pseudocubic In₂CdSe₄
functional: HSE06@PBE
calculated bandgap energy: 1.70 eV
experiment: band gap 1.55 eV (α, indirect, photoconductivity)

NiCoSi₄ (P4/mmm, tetragonal), ε_[001] = +1.5%, uniaxial
functional: r2SCAN meta-GGA
calculated bandgap energy: 0.00 eV

β-Mg₃As₂ (P3̄m1, trigonal), +2% biaxial strain parallel to (101̄0)
functional: revTPSS
calculated bandgap energy: 1.03 eV
experiment: unstrained Mg3As2 (cubic, Ia-3): band gap 2.6 eV

Sb₂Se₃ (Pnma, orthorhombic), -2% biaxial strain parallel to (100)
functional: PBE0@PBE
remark: doubtful: the k-points may have missed a band edge, or a crossing of bands
calculated bandgap energy: 1.62 eV
experiment: unstrained Sb2Se3 (orthorhombic, Pnma): band gap 1.2 eV (0 K, approximate)

WTaC₂ (P4/mmm, tetragonal), +0.75% biaxial strain parallel to (001)
functional: GGA-PBEsol
calculated bandgap energy: 0.00 eV

Ga2AlPAs2 (I-4m2), -0.75% uniaxial strain along [100]
functional: PBE0@PBE
calculated bandgap energy: 2.68 eV

vacancy-ordered double perovskite Cs₂TeCl₆ (Fm3̄m, cubic)
functional: HSE06 hybrid DFT
calculated bandgap energy: 3.59 eV
experiment: optical gap 3.15 eV (powder, 300 K, UV-vis absorption)

Sc2InGa2N5 (R-3m)
functional: GGA-PBE
calculated bandgap energy: 1.61 eV

β-Sn₃N₄ (P6₃/m, hexagonal)
functional: rSCAN
calculated bandgap energy: 0.51 eV
experiment: Sn3N4 (γ, spinel, Fd-3m): band gap 1.55 eV

Hg₃Li (P6₃/mmc, hexagonal), +3.6% biaxial strain parallel to (0001)
functional: WC
calculated bandgap energy: 0.00 eV
experiment: unstrained Hg3Li (DO_19, P63/mmc): band gap 0 eV (a metal, no gap)

breithauptite (NiSb), ε_[0001] = +1%, uniaxial
functional: DFT-LDA
calculated bandgap energy: 0.00 eV

ordered Ga₂Sb₀.₅P₁.₅As (Cm, monoclinic), -1% biaxial strain parallel to (001)
functional: GGA-PBEsol
calculated bandgap energy: 0.17 eV

ordered Hf₀.₅Ti₀.₅O₂ (Pc, monoclinic), +1% biaxial strain parallel to (001)
functional: GW (G₀W₀@PBEsol)
remark: doubtful: the k-points may have missed a band edge, or a crossing of bands
calculated bandgap energy: 4.59 eV
experiment: Hf0.5Ti0.5O2 (orthorhombic, Pbcn): optical gap 3.42 eV (nanostructure, nanocrystalline sputtered film, allowed indirect transition, optical transmission)

monoclinic VInO₄ (C2/m, monoclinic)
functional: LDA+U
calculated bandgap energy: 2.96 eV

ordered Ga₀.₈₇₅Al₀.₁₂₅P (P4̄m2, tetragonal)
functional: GGA-PBEsol
calculated bandgap energy: 1.40 eV

ordered Bi₂Se₀.₅S₀.₅ (Pc, monoclinic)
functional: GGA-PBEsol
calculated bandgap energy: 0.00 eV